[r²SCAN with HSE06 band edges] NaCaSiO3(OH) (P21, No. 4), Ca-on-Na antisite (Ca(Na)), in the growth regime where the defect forms most readily: defect formation energy ΔHD,q (q = -1, EF = EV) = 7.13 eV
[r²SCAN + spin-orbit coupling] MoMnPd4 (P4/mmm): m_orb(Mn) for M ∥ c = 0.014 μ_B, local orbital moment on Mn for spin quantisation along the a axis = 0.015 μ_B
[r²SCAN + spin-orbit coupling] Sn2As2Te5 (P-3m1, No. 164), p-type transport (remark: The undoped crystal's own electrons and holes change the coefficient by 10 μV/K or more up to 10¹⁹ per cm³ at 300 K, up to 10²⁰ at 600 K and up to 10²⁰ at 900 K, and the second set's often at heavier doping and lower temperature too. Those values hang on the gap, and on giving electrons and holes the same relaxation time. r2SCAN usually makes a gap too narrow): thermopower at 900 K for a doping level of 1e+18 cm⁻³ = 44 uV/K, thermopower at 900 K for a doping level of 1e+19 cm⁻³ = 54 uV/K, thermopower at 900 K for a doping level of 1e+21 cm⁻³ = 96 uV/K
[DFT (r2SCAN)] Ni-Ru-Ir-Pt compound NiRuIrPt (P4mm, No. 99), Mössbauer signal from 193Ir nuclei: ΔEQ(Ir) = 0.62 mm/s, electric field gradient Vzz at Ir = 4.00 ×10²¹ V/m², η of the EFG at Ir = 0.00
[DFT (r2SCAN)] Y-Au-Bi compound Y5Au2Bi (I4/mcm, No. 140): electric field gradient Vzz at Au = -19.3 ×10²¹ V/m², η of the EFG at Au = 0.61, magnitude of the Au quadrupole coupling constant = 255 MHz, Au NQR frequency ν_NQR (highest line) = 135 MHz
[r²SCAN with HSE06 band edges] Th3P4-type trihafnium tetranitride, vanadium replacing Hf, host decomposition products as atomic reservoirs: defect formation energy ΔHD,q (q = +1, EF = EV) = 0.79 eV, defect formation energy ΔHD,q (q = 0, EF = EV) = 1.39 eV, defect formation energy ΔHD,q (q = -1, EF = EV) = 2.61 eV, defect formation energy ΔHD,q (q = -2, EF = EV) = 4.44 eV, defect formation energy ΔHD,q (q = -3, EF = EV) = 7.38 eV
[DFT (r2SCAN)] Ca-Ni-Au compound Ca8NiAu2 (C2/m, No. 12): electric field gradient Vzz at Au = 12.2 ×10²¹ V/m², η of the EFG at Au = 0.15
[DFT (r2SCAN)] Sn4O(PO4)2 (P21/c): Fröhlich electron-phonon coupling parameter for holes = 4.73, polaron binding energy for holes = 244 meV, hole polaron effective mass = 11 m_e
[r²SCANh] Nb (columbium) (Im-3m, No. 229): length of lattice vector a = 3.304 Å [lab value: a = 3.3 Å (body-centred cubic, 300 K, X-ray diffraction)]
[DFT (r2SCAN)] AuCr3O8 (gold chromium oxide) (C2/m, No. 12), Mössbauer signal from 197Au nuclei: ΔEQ(Au) = -3.27 mm/s, electric field gradient Vzz at Au = -30.5 ×10²¹ V/m², η of the EFG at Au = 0.29
[r²SCAN+rVV10 with HSE06 band edges] ML BiOBr supported on TiS2 (remark: this method failed a lab check: a barrier's change between two contacts, against spectra): electron Schottky barrier = 0.945 eV
[r²SCAN with HSE06 band edges] Ag2MgSnS4 (silver magnesium tin sulfide) (I-4, No. 82), Mn replacing Sn (Mn(Sn)), in the growth regime where the defect forms most readily (remark: further charges may be stable): formation energy with the Fermi level at midgap = 1.10 eV
[DFT (r2SCAN)] NiIrTeO6 (P-31c), 193Ir Mössbauer spectrum: ΔEQ(Ir) = 3.06 mm/s, electric field gradient Vzz at Ir = 19.9 ×10²¹ V/m², η of the EFG at Ir = 0.00
[DFT (r2SCAN)] NiIr3 (Imm2): η of the EFG at Ni = 0.15
[r²SCAN + spin-orbit coupling] MnAl (I41/amd): m_orb(Mn) for M ∥ c = 0.011 μ_B, local orbital moment on Mn for spin quantisation along the a axis = 0.015 μ_B
[DFT (r2SCAN)] Ca-Ir-Zn compound Ca2IrZn6 (P-3m1, No. 164): magnitude of the Ir quadrupole coupling constant = 15.7 MHz, Ir NQR frequency ν_NQR (highest line) = 7.87 MHz
[r²SCAN with HSE06 band edges] Hf3O3N2 (Cmcm), O vacancy, site 8f at 0 0.04 0.12 (remark: further charges may be stable): (2+/+) double donor level above the valence band = 2.11 eV, (2+/+) double donor level below the conduction band = 2.47 eV, (+/0) donor level above the valence band = 2.73 eV, (+/0) donor level below the conduction band = 1.85 eV, (0/-) acceptor level below the conduction band = 0.43 eV
[r²SCAN + spin-orbit coupling] Zr-Co-Ru compound Zr3Co2Ru (P4/mmm, No. 123): magnetocrystalline anisotropy K = -0.025 MJ/m³, magnetic anisotropy ΔE = -0.0078 meV per magnetic atom
[r²SCAN+rVV10 shifted to the HSE06 gap] C32H16GeI2N8 (P-1, No. 2): direct absorption coefficient at 589 nm = 2.9 per μm, ideal solar cell efficiency η (thickness L = 0.5 μm, direct absorption) = 27.6 %
[DFT (r2SCAN)] OsSbS (P21/c, No. 14): electric field gradient Vzz at Os = -13.6 ×10²¹ V/m², η of the EFG at Os = 0.05, magnitude of the Os quadrupole coupling constant = 283 MHz, Os NQR frequency ν_NQR (highest line) = 141 MHz
[r²SCAN+rVV10 and r²SCAN] GaS2 (gallium sulfide) (P-1, No. 2): hole polaron effective mass = 4.2 m_e
[DFT (r2SCAN)] MgHfIrIn (P4mm): energy above the convex hull = 59 meV per atom, atomisation energy per atom = 4.94 eV/atom, density of states at the Fermi energy = 0.20 per eV per atom, Sommerfeld constant without mass enhancement = 1.88 mJ/(mol K²), mass density = 11.23 g/cm^3
[DFT (r2SCAN)] Sc-Ag-Au compound ScAg2Au (I-4m2, No. 119): magnitude of the Au quadrupole coupling constant = 129 MHz, Au NQR frequency ν_NQR (highest line) = 64.4 MHz
[DFT (r2SCAN)] CsAuO2 (cesium gold oxide) (Cmcm, No. 63), Mössbauer signal from 197Au nuclei: ΔEQ(Au) = -1.63 mm/s, electric field gradient Vzz at Au = -14.3 ×10²¹ V/m², η of the EFG at Au = 0.68
[DFT (r2SCAN)] CaNiAuSi2 (calcium nickel gold silicide) (I-4m2, No. 119): electric field gradient Vzz at Au = 1.69 ×10²¹ V/m², η of the EFG at Au = 0.00, magnitude of the Au quadrupole coupling constant = 22.4 MHz, Au NQR frequency ν_NQR (highest line) = 11.2 MHz
[r²SCAN with HSE06 band edges] TiSn7O16 (titanium tin oxide) (Immm, No. 71), Nb replacing Ti (Nb(Ti)) (remark: further charges may be stable): (+/0) donor level below the conduction band = 0.58 eV
[DFT (r2SCAN)] MgIrGe (magnesium iridium germanide) (P4/nmm, No. 129): magnitude of the Ir quadrupole coupling constant = 111 MHz, Ir NQR frequency ν_NQR (highest line) = 55.7 MHz
[DFT (r2SCAN)] Nb-Pt-Be compound Nb2PtBe2 (P4/mbm, No. 127): electric field gradient Vzz at Pt = 7.11 ×10²¹ V/m², η of the EFG at Pt = 0.00
[r²SCAN with HSE06 band edges] NH4CsF2 (Pnma, No. 62), F-on-N antisite (F(N)), host decomposition products as atomic reservoirs (remark: further charges may be stable): defect formation energy ΔHD,q (q = 0, EF = EV) = 1.46 eV
[r²SCAN+rVV10] CeAuSb2 (cerium gold antimonide) (P4/nmm, No. 129), Mössbauer signal from 197Au nuclei: ΔEQ(Au) = -0.44 mm/s, electric field gradient Vzz at Au = -4.17 ×10²¹ V/m², η of the EFG at Au = 0.15
[HSE06 + spin-orbit coupling] KNbF6 (P42/mcm), holes (remark: The holes are so heavy that they may hop rather than move in bands, which the calculation assumes): maximum S²σ/τ at 600 K = 9.1 ×10¹⁰ W/(m K² s), maximum S²σ/τ at 900 K = 9.8 ×10¹⁰ W/(m K² s)
[DFT (r2SCAN)] K2HgPu3O12 (potassium mercury plutonium oxide) (P-1, No. 2): energy above the convex hull = 63 meV per atom, atomisation energy per atom = 4.75 eV/atom, mass density = 6.35 g/cm^3, heat of formation with spin-orbit effects included = -2.278 eV/atom